Crystal & Symmetry & System & experiment & Theory & Computed lowest direct bandgap [eV] \\
\hline
Sr$_{2}$Ca$_{2}$SiGe & #31 & - & - & HSE06@PBE & 0.856 \\
BN & P-6m2 & sheet, 1 layer & BN (hexagonal (layered), P63/mmc): smallest direct gap = 6.42 eV (film, 300 K, photocurrent excitation spectroscopy) & HSE06 & 6.107 \\